HISS run on tetragonal Ni₂AuZn (P4/mmm), at 2.5 GPa (remark: doubtful: the cell isn't fully relaxed) finished: V/N = 13.7 Å^3/atom
DFT (r2SCAN) run on YTaO4 (P-4m2) finished: V/N = 11.4 Å^3/atom; vs lab value: YTaO4 (P2/c): volume 12.22 Å³/atom (diffraction)
DFT-PBEsol run on Y4BiTe3 (P2/c) finished: V/N = 28.7 Å^3/atom
HISS run on TiNbPd8 (P4/m) finished: V/N = 15.0 Å^3/atom